tetragonal BaLa3Pd (I4mm) by DFT-HSE06 -> V/N 40.3 Å3/atom
LiLa2O3H (Immm) by DFT-PBEsol -> V/N 12.1 Å3/atom
Si2SO3 (C2) by DFT-r2SCAN -> V/N 16.6 Å3/atom
trigonal MgZn2S3 (P3m1) by DFT-PBEsol -> V/N 20.3 Å3/atom
kotulskite (PdTe) (P63/mmc), -2.4% biaxial strain in the (10-10) plane by DFT-HSE06 -> V/N 21.0 Å3/atom [lab value: unstrained PdTe (P63/mmc): volume = 21.17 Å³/atom (diffraction)]
Cd2GeTe4 (I-4) by DFT-r2SCAN -> V/N 33.8 Å3/atom
tetragonal MgCd2HgSe4 (I-42m) by OFR2 -> V/N 27.8 Å3/atom
hexagonal YHfPt4Si2 (P-6m2) by DFT (LDA) -> V/N 16.7 Å3/atom